Calculated properties

With DFT-r2SCAN, we obtain for monoclinic Ga2AlB3 [P21/m] a mean atomic volume of 11.7 Å³ per atom. Calculations on tetragonal Sn(OH)Br [P42/nmc] with r²SCAN+rVV10 yield a magnetization M of 0.00 μB/atom. Calculations on trigonal Mg7Sc5Ti6S24 [P-3m1] with DFT-r2SCAN (remark: the magnetic order is undecided) yield a magnetization M of 0.00 μB/atom. Calculations on MgInN [R-3m] with DFT-r2SCAN yield a ΔH_f of -0.24 eV/atom. Calculations on tetragonal K2RuO2 [I4/mmm] with DFT-r2SCAN yield a ΔH_f of -0.99 eV/atom. Calculations on PrPtSn [F-43m] with DFT-r2SCAN yield a calculated density of 9.59 g/cm³, a decomposition energy ΔE_d (compound minus competing phases) of 122 meV atom⁻¹ and a DOS at E_F of 1.62 per eV per atom. Calculations on orthorhombic BaYCuO3 [Pnma] with r²SCAN+rVV10 yield a ΔH_f of -2.68 eV/atom. With DFT-r2SCAN, we obtain for rhombohedral MgZnMo2N4 [R3m] a mean atomic volume of 10.2 Å³ per atom. Calculations on TiVN2 [Pmmn] with r²SCAN+DMFT at 600 K, paramagnetic yield an energy gap from paramagnetic DMFT of 0.0 eV. Calculations on α-SnO with r²SCAN+rVV10 yield a magnetization M of 0.00 μB/atom. Calculations on CuMoF5 [C2/c] with r²SCAN+U yield a calculated density of 4.39 g/cm³ and a decomposition energy ΔE_d (compound minus competing phases) of 35 meV atom⁻¹. With r²SCAN+DMFT at 600 K, we obtain for orthorhombic Al2MoBO6 [Pnma] (double counting: following, bands: r2scan, kelvin: 600) a share of the density of states projected onto magnetic ions at the poorer gap edge in dynamical mean-field theory (0 if there is no gap or a wide band sets it) of 83 %. With HSEsol, we obtain for hexagonal Rb3Zr2Cl9 [P63/mmc] a ΔH_f of -2.08 eV/atom. Calculations on orthorhombic Co3AsP [Pmm2] with r²SCAN+rVV10 yield a ΔH_f of -0.22 eV/atom. Calculations on Cs2AuSn [I-4c2] with DFT-r2SCAN yield a mean atomic volume of 42.8 Å³ per atom. Calculations on orthorhombic RhGa3P2 [Cmc21] (NM calculation) with r²SCAN+rVV10 yield a mean atomic volume of 18.0 Å³ per atom. With r²SCAN+U, we obtain for NiMo2O6 [P42/mnm] a ΔH_f of -1.83 eV/atom. With DFT-r2SCAN, we obtain for rhombohedral Tl3CdNi4O14 [R-3m] a calculated density of 8.43 g/cm³, an E_coh of 3.84 eV/atom and a DOS at E_F of 0.353 per eV per atom. Calculations on cubic Mg6TcO8 [Fm-3m] with DFT-r2SCAN yield a shear elastic modulus of 104 GPa and a modulus of elasticity of 251 GPa. Calculations on Ca2Mn2N3H [Cmcm] with DFT-r2SCAN yield a bulk modulus of 103 GPa. With DFT-r2SCAN, we obtain for orthorhombic Ca2SnN2 [Cmce] a shear elastic modulus of 56 GPa and a modulus of elasticity of 137 GPa. Calculations on rhombohedral SrBiCrTcO6 [R3] with DFT-r2SCAN yield a shear elastic modulus of 83 GPa and a modulus of elasticity of 211 GPa. With DFT-r2SCAN, we obtain for Ca3RhBi3 [R-3m] a ΔH_f of -0.77 eV/atom. With DFT-PBEsol, we obtain for zinc-blende MnN a bulk modulus of 296 GPa. In experiments on MnN (I4/mmm), the bulk modulus is 173 GPa (powder, X-ray diffraction in a diamond anvil cell).